Q: What does B3LYP give for Fe2(SeO3)3 (space group P6_3/m)?
A: The volume is 15.4 Å³ per atom.
When it is measured, the volume is 14.04 Å³/atom (293 K, diffraction).

Task: estimate the SCAN result for B2 MgAg (space group Pm-3m).
Answer: elastic constant C33 97.9 GPa, elastic constant C44 57.4 GPa and elastic constant C66 57.4 GPa
Experiment gives it a C44 of 48 GPa (B2, single crystal, 298 K).